{"compound": "ordered Ru₅Si₀.₅Ge₀.₅", "space_group": "C2/m, monoclinic", "method": "DFT-PBEsol", "ΔHf [eV/atom]": 0.0}
{"compound": "ordered AgInTe₀.₅Se₁.₅", "space_group": "C2, monoclinic", "method": "DFT (LDA)", "remark": "doubtful: it includes the strain energy of another functional's geometry", "ΔHf [eV/atom]": -0.3}
{"compound": "Rh₅Sn", "space_group": "Cmmm, orthorhombic", "method": "DFT-r2SCAN", "ΔHf [eV/atom]": -0.2}
{"compound": "Ta₅Cr", "space_group": "C2/m, monoclinic", "system": "-2% uniaxial deformation along [001]", "method": "DFT-HSE06", "volume [Å3/atom]": 17}
{"compound": "W₂Ru₂CN", "space_group": "Pm, monoclinic", "method": "DFT-PBEsol", "longitudinal acoustic velocity (polycrystalline average) [km/s]": 5.855, "polycrystalline transverse sound velocity [km/s]": 3.035, "elastic-constant Debye temperature TD [K]": 448.6}
{"compound": "LiZr3", "space_group": "Pmmn", "method": "DFT-r2SCAN", "volume [Å3/atom]": 22}
{"compound": "In₂N", "space_group": "R-3m, rhombohedral", "method": "HSEsol", "calculated Eg [eV]": 0.0}
{"compound": "CaInSiH", "space_group": "P3m1, trigonal", "method": "optB88-vdW", "volume [Å3/atom]": 20}
{"compound": "Sr₂SeF₂", "space_group": "I4/mmm, tetragonal", "method": "DFT-PBEsol", "remark": "doubtful", "reciprocal of the direction-averaged inverse hole effective mass [m_0]": 0.828}
{"compound": "STO", "space_group": "P2₁/m, monoclinic", "method": "DFT-PBEsol", "elastic-constant Debye temperature TD [K]": 393.5, "lab value": "SrTiO3 (Pm-3m): Debye temperature = 490 K"}
{"compound": "MgYZn₄", "space_group": "Immm, orthorhombic", "method": "DFT-PBEsol", "bulk modulus [GPa]": 69}
{"compound": "ordered Cs₀.₅Rb₁.₅Te₀.₇₅Se₀.₂₅", "space_group": "Fmm2, orthorhombic", "method": "DFT-PBEsol", "volume [Å3/atom]": 50}
{"compound": "CaLa₂Ir", "space_group": "R3m, rhombohedral", "system": "at 6 GPa", "method": "DFT-r2SCAN", "density of states N(E) averaged over approximately EF ± 0.2 eV [states/eV per atom]": 1.090, "mean Fermi velocity ⟨vF⟩ [10⁵ m/s]": 2.807}
{"compound": "Al3B2P3Sb2", "space_group": "R3m", "method": "DFT-r2SCAN", "theoretical density [g/cm3]": 3.676, "mean nearest-neighbour (NN) spacing [Å]": 2.248, "a-axis length [Å]": 3.797, "c [Å]": 47.65}
{"compound": "Hf4PdAg", "space_group": "Cmmm", "method": "MACE-MPA-0 (machine-learned potential)", "lowest ω_opt(Γ) (< 0 if imaginary) [cm^-1]": 67.36}
{"compound": "Mg4NiRh", "space_group": "Cmmm", "system": "-3% biaxial strain in the (010) plane, other dimensions held", "method": "PET-OMat-S (machine-learned potential)", "E_strain [meV per atom]": 15.20, "average in-plane stress (σxx + σyy)/2 (tensile > 0) [GPa]": -5.190}
{"compound": "BaLaAgS₃", "space_group": "Cmcm, orthorhombic", "system": "+1.5% uniaxial deformation along [001]", "method": "DFT-PBEsol", "volume [Å3/atom]": 25}
{"compound": "AuTlSe₂", "space_group": "C2, monoclinic", "method": "DFT-PBEsol", "remark": "doubtful", "c [Å]": 5.789}
{"compound": "K6OPo2", "space_group": "P-3m1", "method": "DFT-r2SCAN", "electron band mass [m_0]": 0.25}
{"compound": "HgRhF₆", "space_group": "R-3, rhombohedral", "method": "DFT-HSE06", "maximum local spin moment [μ_B]": 0.797}
{"compound": "Na₂Li₂CaP₂", "space_group": "R-3m, rhombohedral", "method": "DFT-HSE06", "elastic constant C33 [GPa]": 55.48, "elastic constant C44 [GPa]": 29.53, "Poisson's ratio (Hill)": 0.191, "longitudinal acoustic velocity (polycrystalline average) [km/s]": 6.367, "polycrystalline transverse sound velocity [km/s]": 3.937, "elastic-constant Debye temperature TD [K]": 480.5}
{"compound": "MgGeSe₃", "space_group": "R-3, rhombohedral", "method": "DFT (LDA)", "volume [Å3/atom]": 22}
{"compound": "TiAuSi2", "space_group": "P4/mmm", "method": "DFT-HSE06", "calculated Eg [eV]": 0.0}
{"compound": "ordered Mg₀.₂₅Hg₀.₅Zn₀.₂₅Se", "space_group": "R3m, rhombohedral", "system": "+2.4% uniaxial deformation along [0001]", "method": "rVV10", "volume [Å3/atom]": 29}
{"compound": "ordered CsK₀.₅Rb₀.₅AuP", "space_group": "Pm, monoclinic", "system": "at 2 GPa", "method": "DFT (LDA)", "volume [Å3/atom]": 28}
{"compound": "ordered Al₀.₂₅In₀.₇₅P₀.₂₅As₀.₂₅Sb₀.₅", "space_group": "Cm, monoclinic", "method": "DFT-PBEsol", "longitudinal acoustic velocity (polycrystalline average) [km/s]": 4.134, "polycrystalline transverse sound velocity [km/s]": 2.244, "elastic-constant Debye temperature TD [K]": 242.6}
{"compound": "HfTaNb", "space_group": "I4mm, tetragonal", "method": "r²SCAN-L", "density of states N(E) averaged over approximately EF ± 0.2 eV [states/eV per atom]": 1.410, "mean Fermi velocity ⟨vF⟩ [10⁵ m/s]": 3.614}
{"compound": "CaLuGaSi", "space_group": "Amm2, orthorhombic", "method": "DFT-r2SCAN", "ΔHf [eV/atom]": -0.6}
{"compound": "Heusler ScCu₂In", "space_group": "Fm-3m, cubic", "method": "BLYP", "density of states N(E) averaged over approximately EF ± 0.2 eV [states/eV per atom]": 0.409, "mean Fermi velocity ⟨vF⟩ [10⁵ m/s]": 5.899}
{"compound": "Er3Sb2Te", "space_group": "P-3m1", "system": "on the lattice of Y3Sb2Te", "method": "DFT-PBEsol", "density of states N(E) averaged over approximately EF ± 0.2 eV [states/eV per atom]": 3.655, "spin polarization near EF [%]": -95.77, "maximum local spin moment [μ_B]": 2.612}
{"compound": "Mg₅GaSn", "space_group": "P4/mmm, tetragonal", "method": "OFR2", "calculated Eg [eV]": 0.0}
{"compound": "NiAs-type IrSn", "space_group": "P6₃/mmc, hexagonal", "method": "DFT-PBEsol", "volume [Å3/atom]": 19, "lab value": "volume = 19.05 Å³/atom (diffraction)"}